Calculated properties

As measured, TiS3 (P21/m) has a volume of 18.12 Å³/atom (293 K, diffraction). According to rVV10, TiS3 (P21/m) has an atomic volume of 19 A^3/atom.

According to r2SCAN, tetragonal Au2F2SSeSr2 (P4mm) has an E_form of -2.1 eV/atom.

At the r2SCAN level, rhombohedral Ba2BrN (R-3m) shows a lowest zone-center optical phonon frequency (negative if imaginary) of 63.38 cm^-1, a Tr(κL)/3 at 300 K of 1.386 W m-1 K-1, a lattice thermal conductivity perpendicular to the c axis at 300 K of 1.469 W m-1 K-1, a lattice contribution to the c-axis thermal conductivity at 300 K of 1.221 W m-1 K-1 and an orientation-averaged phonon thermal conductivity at 300 K for isotopically pure material of 1.389 W m-1 K-1.

Measurements on AlN (2H, P63mc) find a band gap of 6.2 eV (direct). According to r2SCAN, AlN (R3m) has a computed band gap of 4.5 eV.

According to HSE06, trigonal CCr2N2Ti (P3m1) (remark: doubtful) has a C44 of 174.8 GPa, a Poisson's ratio (Voigt–Reuss–Hill average) of 0.227, a longitudinal wave velocity of the polycrystalline aggregate of 9.668 km s⁻¹, a speed of sound (shear waves, polycrystal) of 5.746 km s⁻¹ and a θD from the mean sound velocity of 922.7 K.

According to PBEsol, rhombohedral Fr4P2Zn (R-3m) (remark: doubtful) has a static dielectric constant of 10.

At the SevenNet-l3i5 (machine-learned potential) level, AlO3Y perovskite (+2.4% uniaxial strain along [100], other dimensions held) shows a strain energy of 5.286 meV atom⁻¹ and a uniaxial normal stress (compression negative) of 6.612 GPa.

At the PBEsol level, trigonal GaIn2La3 (P-3m1) (+1.5% uniaxial strain along [11-20]) (remark: without LO-TO splitting) shows a top zone-centre optical mode of 145 cm^-1.

According to r2SCAN, orthorhombic Ni2Ti (Cmcm) (-1% uniaxial strain along [010]) has a strain energy of 0.675 meV atom⁻¹ and a uniaxial normal stress (compression negative) of -1.632 GPa.

At the PBEsol level, Hf4CoAl (I422) shows a theoretical density of 12.08 g/cm^3, a mean nearest-neighbor separation of 2.703 Å, a unit-cell edge length a of 6.566 Å, a length of lattice vector c of 5.101 Å and an average distance from the Co site to its 2 nearest neighbors of 2.550 Å.

According to PBEsol, rhombohedral CdLi2MgN2 (R3m) has a harmonic mean of the directional hole effective masses of 0.340 m0, a modulus of rigidity (Hill average) of 56.23 GPa, a Hill Young's modulus EH of 141.9 GPa, a C11 of 168.1 GPa and a C12 of 45.04 GPa.

At the LAK level, trigonal O6PbRuTe (P312) (+2% biaxial strain in the (0001) plane, other dimensions held) shows a maximum local spin moment of 1.506 μB.

At the HSE06 level, orthorhombic AlB4Zr (Pmmm) (1 + 1 superlattice) shows a computed band gap of 0.0 eV.

At the PBEsol level, rhombohedral IrNaSe2 (R-3m) shows a θD from the mean sound velocity of 240.3 K.

According to r2SCAN, trigonal Hg5Se2Te4Zn (P3m1) (on the lattice of Cd5ZnSe2Te4) has a lowest zone-center optical phonon frequency (negative if imaginary) of 14.21 cm^-1.

At the HSE12s level, cubic SiZn2 (Fm-3m) (-1% biaxial strain in the (001) plane) shows a lowest zone-center optical phonon frequency (negative if imaginary) of 135.9 cm^-1.

At the LDA level, orthorhombic Al3Cu2Ir (Cmmm) (remark: doubtful: it includes the strain energy of another functional's geometry) shows an E_form of -0.5 eV/atom.

At the HSE12s level, tetragonal HgPd3 (I4/mmm) (on the lattice of Pd3In) shows an electronic density of states near the Fermi level (within about 0.2 eV) of 0.313 states/eV per atom and a mean magnitude of the group velocity on the Fermi surface of 3.274 10⁵ m/s.

At the r2SCAN level, cubic AgLi2Sn (Fm-3m) (on the lattice of Rh2AgSn) shows a mean nearest-neighbor separation of 2.742 Å and an average distance from the Li site to its 8 nearest neighbors of 2.742 Å.

According to PET-MAD-S 1.6 (machine-learned potential), monoclinic Al6As4GaSb3 (C2/m) has a lowest zone-center optical phonon frequency (negative if imaginary) of 39.90 cm^-1.

According to r2SCAN, trigonal BaLaPd2Sb2 (P-3m1) has an electronic density of states near the Fermi level (within about 0.2 eV) of 0.297 states/eV per atom, a polarization-averaged intraband plasma energy of 3.249 eV, an in-plane Drude plasma frequency of 3.966 eV, a Drude plasma frequency for light polarized along c of 0.455 eV, an orientationally averaged ρλ figure of merit of 31.15 10⁻¹⁶ Ω m² and a basal-plane ρλ of 20.91 10⁻¹⁶ Ω m².

At the HSE06+D3 level, monoclinic BrCl2Tl (Cm) (at 4.5 GPa) shows a lowest zone-center optical phonon frequency (negative if imaginary) of 32.34 cm^-1.

According to MACE-MPA-0 (machine-learned potential), rhombohedral Pt3Y2Zn (R-3m) has an atomic volume of 19 A^3/atom.

According to PBEsol+SOC, tetragonal DyRuSi3 (I4mm) (remark: doubtful) has an electronic density of states near the Fermi level (within about 0.2 eV) of 1.444 states/eV per atom.

At the r2SCAN level, tetragonal AgAu2In2Ni (P-4m2) shows a lowest zone-center optical phonon frequency (negative if imaginary) of 52.29 cm^-1.

At the MACE-MPA-0 (machine-learned potential) level, pyrochlore Lu2O7V2 (-2.4% uniaxial strain along [110]) shows a strain energy of 4.553 meV atom⁻¹ and a uniaxial normal stress (compression negative) of -5.430 GPa.

At the PBEsol level, RbMg4P2Sb (P4/mmm) (on the lattice of RbMg4P2As) shows a computed band gap of 0.7 eV.

In the lab, GaS (P63/mmc) shows a smallest direct gap of 2.92 eV (modulated reflectance at room temperature). According to GW (G0W0@HSE06), β-GaS (P6_3/mmc) has a computed min. direct gap of 3.435 eV.

Experiment gives Al3Zr (I4/mmm) a volume of 17.34 Å³/atom (diffraction). At the PBEsol level, L12 Al3Zr shows an atomic volume of 17 A^3/atom.

At the OFR2 level, tetragonal CrNZr (P4/nmm) shows a computed band gap of 0.0 eV.

At the PBEsol level, rhombohedral BiInSe2 (R-3m) shows a theoretical density of 7.300 g/cm^3, a mean nearest-neighbor separation of 2.993 Å, a unit-cell edge length a of 4.241 Å, a length of lattice vector c of 21.11 Å and an average distance from the Bi site to its 6 nearest neighbors of 2.971 Å.

At the LDA level, cubic Au2In (Fd-3m) shows an E_form of 0.0 eV/atom.